{"formula": "α-cristobalite GeO2", "sg": "P4_12_12, No. 92", "case": "uniaxially strained by -2% along [100]", "xc": "PBEsol", "volume [Å³/atom]": 14.6, "experimental value": "unstrained GeO2 (P42/mnm): volume 9.26 Å³/atom (diffraction)"}
{"formula": "La3Zr3Pd8", "sg": "R3, No. 146", "xc": "HSE06", "volume [Å³/atom]": 20.7}